ordered GeBiTe1.5Se1.5 (Cm, monoclinic) by SCAN+rVV10 (remark: doubtful: the gap is so narrow that the bands may be inverted) -> hole mass (harmonic mean over directions) 0.283 m_e
LiRhS2 (P-3m1, trigonal) by GGA-PBEsol (remark: doubtful) -> static permittivity 19
Ca3SiO (Imma, orthorhombic), -1.2% uniaxial strain along [010] by r²SCAN (remark: without LO-TO splitting) -> top optical phonon 414 cm-1
ScBiS2 (P1, triclinic) by HSE -> mean electron mass 0.47 m_e
ordered RbCl0.2I0.8 (Immm, orthorhombic) by PET-MAD-S 1.6 (machine-learned potential) -> shear modulus (Hill average) 6.54 GPa, Young's modulus (Hill average) 16.35 GPa, Poisson's ratio (Hill average) 0.249, longitudinal speed of sound in a polycrystal 2.403 km/s, transverse speed of sound in a polycrystal 1.389 km/s, elastic Debye temperature 126.7 K
Y3CuS6 (P-1, triclinic) by r2SCAN+D3(BJ)-ATM -> calculated band gap 0.3 eV
antifluorite Rh2As by r²SCAN (remark: without LO-TO splitting) -> top optical phonon 243 cm-1
Nb3VGa2C2 (P3m1, trigonal) by r²SCAN -> volume 14 Å³/atom
BaAl2SiSe6 (P1, triclinic), -1.2% biaxial strain in the (010) plane by GGA-PBEsol -> lowest optical phonon at the zone centre (negative if imaginary) 51.03 cm⁻¹
PtTe (R-3m, rhombohedral) by LDA -> volume 22 Å³/atom; vs experiment: volume = 22.65 Å³/atom (diffraction)
CuInSn (P6_3mc, hexagonal) by r2SCAN+rVV10 -> volume 21 Å³/atom
CuInSe2 (P-4m2), -3% biaxial strain in the (001) plane by B3LYP (remark: doubtful: the run may have ended in a false, metastable or unconverged electronic or spin state) -> calculated band gap 0.0 eV; vs experiment: unstrained CuInSe2 (chalcopyrite, I-42d): band gap = 0.99 eV
m-hafnium oxide, +1% uniaxial strain along [001] by GGA-PBEsol -> lowest optical phonon at the zone centre (negative if imaginary) 110.2 cm⁻¹, mean lattice thermal conductivity at 300 K 12.14 W/(m K), mean lattice thermal conductivity at 300 K with a single isotope of each element 12.18 W/(m K); vs experiment: unstrained HfO2 (monoclinic, P21/c): thermal conductivity = 1.14 W/(m K)
RbK2F3 (Immm, orthorhombic) by PET-MAD-S 1.6 (machine-learned potential) (remark: without LO-TO splitting) -> top optical phonon 313 cm-1
CsRbNa2Ti2O6 (Amm2), +3.6% uniaxial strain along [100], other dimensions held by r2SCAN+D3(BJ) -> calculated band gap 4.0 eV
LaPtSn (P-6m2, hexagonal), -2.4% biaxial strain in the (11-20) plane by HSE (remark: without LO-TO splitting) -> top optical phonon 179 cm-1